First-principles data

| Crystal | Space group | Case | observed | Functional | Remark | Result |
|---|---|---|---|---|---|---|
| BeMoO4 | P-1 | - | - | HSE06 | - | calculated band gap 4.96 eV |
| Ag2TaSbO6 | C2/c | - | - | SCAN | - | calculated least direct gap 1.74 eV |
| LiCdBi | F-43m | - | - | r2SCAN+rVV10 | - | net magnetic moment 0.00 μB per atom |
| MgGaAt5 | P21/m | - | - | r2SCAN+rVV10 | - | volume 40.6 Å³ per atom |
| La2Te3 | Pnma | spin polarization neglected | La2Te3 (I-43d): band gap 1.4 eV | r2SCAN+rVV10 | - | calculated least direct gap 0.52 eV |
| ZrNbC2 | R-3m | - | Zr0.5Nb0.5C (alloy, Fm-3m): Young's modulus 451 GPa (before irradiation) | r²SCAN | - | shear modulus 198 GPa; Young's modulus 477 GPa |
| alpha-PbO | P4/nmm | - | - | r2SCAN+rVV10 | - | exfoliation energy 22.4 meV/Å² |
| NiHf2N2 | I4/mmm | - | - | r²SCAN | - | formation energy -1.56 eV per atom |
| K8Os3Nb5O24 | Pm-3m | - | - | r²SCAN | - | gain of the lowest order found, collinear or not, over the try's own 38.5 meV per magnetic atom; gain of a non-collinear order with the crystal held 22.8 meV per magnetic atom; angle between the nearest spins that lie on no one line 120 °; gain of a non-collinear order over the lowest collinear one 21.9 meV per magnetic atom; gain of a non-coplanar order over the lowest flat or collinear one 0.0 meV per magnetic atom; lead of the lowest order, collinear or not, over parallel spins 164 meV per magnetic atom |
| SrCdGe | Pnma | - | - | r2SCAN+rVV10 | - | bulk modulus 51 GPa |
| Au2VSb | Pmmn | - | - | r2SCAN+rVV10 | - | net magnetic moment 0.00 μB per atom |
| Al2IrO6 | P-31m | - | - | r2SCAN+rVV10 | the magnetic order is undecided | largest atomic moment 1.06 μB; magnetisation 0.00 T |
| (01-18)-oriented ThCo3 surface | R-3m | - | - | r²SCAN | - | surface energy 1.61 J/m² |
| LiAg2F6 | P3 | - | - | r²SCAN | - | formation energy -1.65 eV per atom |
| Mg3Be4CO2N2 | R-3m | pH: 7 | - | a Pourbaix diagram (r2SCAN, with tabulated energies of ions and oxides) | - | driving force to decompose in water at pH 7 and 1.23 V 2.62 eV per atom; share of its atoms other than O and H that dissolve or leave as gas at pH 7 and 1.23 V 60 %; volume of the solids with oxygen that it turns into at pH 7 and 1.23 V, over its own 0.6 |
| Fe2In2Th4GeAsO10 | P4mm | - | - | r²SCAN | - | net magnetic moment 0.00 μB per atom |